Calculated properties

Calculations on KInW2O8 (potassium indium tungsten oxide) [P-3m1, trigonal] with HSE06 yield a theoretical band gap of 6.3 eV.
Experimentally, F2Mg (P42/mnm) has a band gap of 12.4 eV (reflectance). Calculations on rutile F2Mg with HSE06 yield a theoretical band gap of 9.5 eV.
With HSE06 with spin-orbit coupling, we obtain for Mg2SnAs2 [P-3m1] a theoretical band gap of 0.3 eV.
Calculations on In2Ta4O11 (indium tantalum oxide) [R-3c, rhombohedral] with HSE06 yield a theoretical band gap of 1.6 eV.